{"compound": "Sc3Ga3AlN7", "space_group": "Cm", "method": "PET-MAD-S 1.6 (machine-learned potential)", "mean atomic volume [Å3/atom]": 10.1}
{"compound": "C2 Si1 Sn1", "space_group": "P3m1, no. 156", "system": "P3m1-type order, 12% pairs of dissimilar atoms", "method": "GGA-PBEsol", "mean atomic volume [Å3/atom]": 13.1}
{"compound": "CuPt-ordered In2PAs", "method": "PET-OMat-S+D3(BJ) (machine-learned potential)", "mean atomic volume [Å3/atom]": 27.0}
{"compound": "Cd1 Pb2 Se1 Te2", "space_group": "P3m1, no. 156", "method": "GGA-PBE", "mean atomic volume [Å3/atom]": 41.2}
{"compound": "6H-zinc monosulfide", "experiment": "ZnS (10-layer polytype, P63mc): volume 19.76 Å³/atom (diffraction)", "method": "GGA-PBEsol", "mean atomic volume [Å3/atom]": 19.2}
{"compound": "Fe2 O5 P1", "space_group": "Imma, no. 74", "experiment": "Fe2 O5 P1 (I41/amd): volume 11.13 Å³/atom (17 K, diffraction)", "method": "GGA-PBEsol", "mean atomic volume [Å3/atom]": 11.1}
{"compound": "Mo1 N3 Ti1 V1", "space_group": "P3m1, no. 156", "system": "at p = 6 GPa", "method": "PET-OMat-S (machine-learned potential)", "mean atomic volume [Å3/atom]": 9.3}
{"compound": "Nb1 S2 Te2 W1", "space_group": "P3m1, no. 156", "method": "rVV10", "mean atomic volume [Å3/atom]": 23.3}
{"compound": "Ba2 O6 Ti1 Zr1", "space_group": "P4/mmm, no. 123", "system": "+1% strain applied along the [001] axis", "method": "GGA-PBEsol", "mean atomic volume [Å3/atom]": 13.7}
{"compound": "Ba1 Ca1 O6 Ru2", "space_group": "I-42m, no. 121", "method": "DFT-LDA", "mean atomic volume [Å3/atom]": 11.6}
{"compound": "Pt1 Se1 Te1 Zn1", "space_group": "P4/mmm, no. 123", "system": "-2.4% strain applied along the [110] axis", "method": "PET-MAD-S 1.6 (machine-learned potential)", "mean atomic volume [Å3/atom]": 20.2}
{"compound": "Cr6 Ge6 Y1", "space_group": "P6/mmm, no. 191", "method": "GGA-PBEsol", "mean atomic volume [Å3/atom]": 13.9}
{"compound": "Al1 Ga1 N2", "space_group": "Cm, no. 8", "method": "GGA-PBE", "mean atomic volume [Å3/atom]": 11.2}
{"compound": "rhombohedral CsGeBr3", "space_group": "R3m", "method": "GGA-PBEsol", "mean atomic volume [Å3/atom]": 33.0}
{"compound": "Ba2 S4 Zr1", "space_group": "I4/mmm, no. 139", "method": "DFT-LDA", "mean atomic volume [Å3/atom]": 26.5}
{"compound": "F12 Fe3 K2 Ti1", "space_group": "C2/m, no. 12", "method": "PBE+U", "mean atomic volume [Å3/atom]": 16.7}
{"compound": "Al3 Cu1", "space_group": "I4/mmm, no. 139", "method": "GGA-PBEsol", "mean atomic volume [Å3/atom]": 14.8}
{"compound": "ZrTiO4", "space_group": "P-4m2", "method": "SevenNet-l3i5 (machine-learned potential)", "mean atomic volume [Å3/atom]": 10.9}
{"compound": "C2 Si1 Ti1", "space_group": "P3m1, no. 156", "method": "r²SCAN", "mean atomic volume [Å3/atom]": 11.7}
{"compound": "GaAl2P2As", "space_group": "Imm2", "method": "GGA-PBEsol", "mean atomic volume [Å3/atom]": 21.1}
{"compound": "Mn1 O6 Sr2 Ti1", "space_group": "P4/mmm, no. 123", "method": "MACE-MPA-0 (machine-learned potential)", "mean atomic volume [Å3/atom]": 11.9}
{"compound": "Co6 Mo1 W1", "space_group": "P-6m2, no. 187", "system": "-2% strain applied along the [0001] axis", "method": "PET-OMat-S (machine-learned potential)", "mean atomic volume [Å3/atom]": 11.4}
{"compound": "C1 Hf1 Mo1 N1", "space_group": "P-6, no. 174", "system": "at p = 12 GPa", "method": "r²SCAN", "mean atomic volume [Å3/atom]": 11.4}
{"compound": "manganese monotelluride (MnTe)", "space_group": "P6_3/mmc, no. 194", "system": "+2.4% isotropic strain within the (0001) plane", "experiment": "unstrained MnTe (Fm-3m): volume 26.73 Å³/atom (diffraction)", "method": "PET-OMat-S (machine-learned potential)", "remark": "doubtful: it relaxed to a cell whose proportions differ from the given one's by over 8%", "mean atomic volume [Å3/atom]": 23.9}
{"compound": "S5 Se3 Sn4", "space_group": "Cm, no. 8", "system": "-2% isotropic strain within the (001) plane", "method": "PET-MAD-S 1.6 (machine-learned potential)", "mean atomic volume [Å3/atom]": 24.1}
{"compound": "Ga3 Ni2", "space_group": "P-3m1, no. 164", "experiment": "volume 13.89 Å³/atom (diffraction)", "method": "PET-OMat-S (machine-learned potential)", "mean atomic volume [Å3/atom]": 14.1}
{"compound": "B2 Fe1 Ni1", "space_group": "I-4m2, no. 119", "system": "+2.4% isotropic strain within the (100) plane", "method": "PET-OMat-S (machine-learned potential)", "mean atomic volume [Å3/atom]": 8.2}
{"compound": "Al2 N5 Sc3", "space_group": "C2/m, no. 12", "method": "RPBE", "mean atomic volume [Å3/atom]": 10.6}
{"compound": "Ga12 Th1", "space_group": "Fm-3m, no. 225", "method": "AM05", "mean atomic volume [Å3/atom]": 21.8}
{"compound": "L12-ordered Fe3Pt", "experiment": "volume 12.97 Å³/atom (diffraction)", "method": "PET-OMat-S (machine-learned potential)", "mean atomic volume [Å3/atom]": 13.1}
{"compound": "Ge2 Si1", "space_group": "C2/m, no. 12", "method": "PET-OMAD-S (machine-learned potential)", "mean atomic volume [Å3/atom]": 21.7}
{"compound": "Cr1 Mn2", "space_group": "Fmmm, no. 69", "method": "PET-OMat-S (machine-learned potential)", "mean atomic volume [Å3/atom]": 11.2}